{"formula": "cubic Fe7RhSi4V4", "sg": "P-43m", "xc": "DFT-PBEsol", "net spin moment [μ_B/atom]": 0.3}
{"formula": "monoclinic GaIn3P2Sb2", "sg": "Pm", "xc": "hybrid DFT (HSE06)", "remark": "doubtful: it includes the strain energy of another functional's geometry", "enthalpy of formation [eV atom⁻¹]": -0.2}
{"formula": "CoPtPdSi3", "sg": "P4mm", "case": "at 5 GPa", "xc": "DFT (r2SCAN)", "lattice constant a [Å]": 2.869, "unit-cell parameter c [Å]": 9.155, "crystal density [g/cm³]": 9.796, "nearest-neighbor distance averaged over all atoms [Å]": 2.498, "shortest Co nearest-neighbour distance [Å]": 2.384, "distance from Co to its farthest first-shell neighbor [Å]": 2.395}
{"formula": "rhombohedral CrMn3Re2", "sg": "R-3m", "xc": "TM", "remark": "doubtful: it includes the strain energy of another functional's geometry", "enthalpy of formation [eV atom⁻¹]": -0.1}
{"formula": "orthorhombic ordered ZnTe0.75S0.25", "sg": "Amm2", "xc": "M08-SO", "calculated minimum direct band gap [eV]": 3.191}
{"formula": "tetragonal manganese distannide", "sg": "I4/mcm", "xc": "DFT (r2SCAN)", "N(E) within ~0.2 eV of E_F [states/eV per atom]": 0.619, "degree of spin polarisation around E_F [%]": -36.35, "largest local magnetic moment (spin contribution) [μ_B]": 3.681, "experiment": "ordered moment 2.33 μB (for Mn, neutron diffraction)"}
{"formula": "Ru2BiO6", "sg": "P-31m", "xc": "DFT (r2SCAN)", "enthalpy of formation [eV atom⁻¹]": -1.1}
{"formula": "IrF4", "sg": "Fdd2", "xc": "DFT (LDA)", "net spin moment [μ_B/atom]": 0.2}
{"formula": "orthorhombic As3Ga4InP2", "sg": "Imm2", "xc": "DFT (r2SCAN)", "enthalpy of formation [eV atom⁻¹]": -0.4}
{"formula": "orthorhombic Ag2Co5Ir", "sg": "Amm2", "case": "uniaxial strain ∥ [001]: -1%", "xc": "DFT-PBEsol", "lattice constant a [Å]": 4.195, "cell parameter along the b axis [Å]": 5.474, "unit-cell parameter c [Å]": 8.790, "crystal density [g/cm³]": 11.56, "nearest-neighbor distance averaged over all atoms [Å]": 2.459, "shortest Co nearest-neighbour distance [Å]": 2.373}
{"formula": "corundum-type indium oxide", "case": "shear strain of +2.25% between the [1-100] and [11-20] directions", "xc": "DFT (r2SCAN)", "strain-induced change in total energy [meV atom⁻¹]": 1.475, "shear stress [GPa]": 1.585}
{"formula": "triclinic CuGaMnS3", "sg": "P1", "case": "ferromagnetic alignment", "xc": "WC", "net spin moment [μ_B/atom]": 0.8}
{"formula": "tetragonal N8Nb3Rb4Ta", "sg": "P-4", "xc": "DFT-PBEsol", "effective mass of electrons [m0]": 0.58}
{"formula": "In4Ga2Te3Se3", "sg": "P3m1", "case": "+1.2% biaxial strain in the (0001) plane", "xc": "mBEEF", "calculated energy gap [eV]": 0.6}
{"formula": "orthorhombic Ca2MoN4Sr", "sg": "Pmn21", "case": "at a pressure of 4 GPa", "xc": "DFT-PBEsol", "volume [A^3/atom]": 14}
{"formula": "Rb4Mg2SnSi", "sg": "Amm2", "xc": "DFT (r2SCAN)", "bulk modulus K [GPa]": 14}
{"formula": "monoclinic CoGe8IrPd2", "sg": "C2", "xc": "MS-PBEl", "N(E) within ~0.4 eV of E_F [states/eV per atom]": 0.308}
{"formula": "La2Rh", "sg": "R-3m", "xc": "hybrid DFT (HSE06)", "N(E) within ~0.2 eV of E_F [states/eV per atom]": 0.827, "Fermi-surface average of v_F [10⁵ m/s]": 4.584}
{"formula": "monoclinic Au2OSr4", "sg": "P21/m", "xc": "vdW-DF-C09", "remark": "doubtful: it includes the strain energy of another functional's geometry", "enthalpy of formation [eV atom⁻¹]": -1.2}
{"formula": "tetragonal O2Y", "sg": "P42/mnm", "xc": "DFT (r2SCAN)", "N(E) within ~0.2 eV of E_F [states/eV per atom]": 1.774, "total-energy difference E − E_C2/m [meV atom⁻¹]": 560.0}
{"formula": "MgV2O2F8", "sg": "C2/m", "case": "-1% biaxial strain in the (001) plane", "xc": "HSE06+D3", "volume [A^3/atom]": 14}
{"formula": "rutile HfO2", "sg": "P42/mnm", "xc": "DFT (LDA)", "calculated energy gap [eV]": 3.9, "experiment": "HfO2 (monoclinic, P21/c): band gap 5.8 eV"}
{"formula": "K2PbCl4", "sg": "C2/m", "case": "+1.6% biaxial strain in the (001) plane", "xc": "hybrid DFT (HSE06)", "calculated energy gap [eV]": 4.3}
{"formula": "rhombohedral Cr3Cu2SbSe8", "sg": "R-3m", "case": "ferromagnetic alignment", "xc": "OFR2", "volume [A^3/atom]": 20}